Simulation summary

Crystal	Symmetry	Case	observed	Method	Remark	Result
tetragonal BeCN2	I-42d	P atom occupying a N lattice site (PN)	-	HSE	-	E(+2/+4) - E_VBM 0.70 eV; E_CBM - E(+2/+4) 5.10 eV; E(+1/+2) - E_VBM 1.01 eV; E_CBM - E(+1/+2) 4.79 eV; E(0/+1) - E_VBM 1.43 eV; donor ionization energy (0/+1) 4.37 eV
CdSiP2 chalcopyrite	-	neutral P monovacancy (VP), under phosphorus-rich conditions	-	r²SCAN	-	unrelaxed defect formation energy 3.35 eV; variation of the total magnetic moment 1 μ_B
hexagonal UCr6P4	P-6m2	-	-	r²SCAN	-	net magnetic moment μ 0.00 μB per atom
MgCuP	Pnma	(210) surface, ending in P over Mg, from the bulk band edges	-	HSE	-	EA 3.77 eV
(310)-oriented cubic CoGa4 surface	Im-3m	top layer a half-occupied layer of CoGa2, then 2 Ga	-	r²SCAN	-	specific surface energy 0.83 J/m^2
(001)-oriented tetragonal ordered CdTe0.5Se0.5 surface	P-4m2	top layer a half-occupied layer of Cd, then Te, from the bulk band edges	-	r2SCAN+rVV10	-	EA 4.44 eV
orthorhombic ordered GeSe0.5S0.5	Pmc21	As atom occupying a Ge lattice site (AsGe), 2b position, fractional coordinates 0.5, 0.36, 0.25, optimal growth conditions for forming the defect	-	r2SCAN+rVV10 with HSE06 band edges	further charges may be stable	E_form (EF at midgap) 1.04 eV
orthorhombic Zn2SnSiN4	Pmn21	Al atom occupying a Si lattice site (AlSi), in equilibrium with the host's decomposition products	-	r2SCAN with HSE06 band edges	further charges may be stable	E_form (EF at midgap) 0.79 eV
β-TaON	P21/c	S on N's site	-	r2SCAN with HSE06 band edges	further charges may be stable	number of unpaired electrons per defect of charge +1 0.00; number of unpaired electrons per defect of charge 0 1
tetragonal WO3	P-421m	-	WO3 (P21/c): formation enthalpy -842.9 kJ/mol	r²SCAN	-	ΔHf -2.31 eV/atom
Cu2CdGeSe2S2	C2	N on Se's site, in the growth that favours it most	-	r2SCAN with HSE06 band edges	-	defect formation energy at the valence band maximum (q = 0) 3.30 eV; defect formation energy at the valence band maximum (q = -1) 3.35 eV
LaSF	P4/nmm	(111) surface, ending in La over S	-	r²SCAN	-	direction-averaged surface stress (tensile positive) 0.9 N/m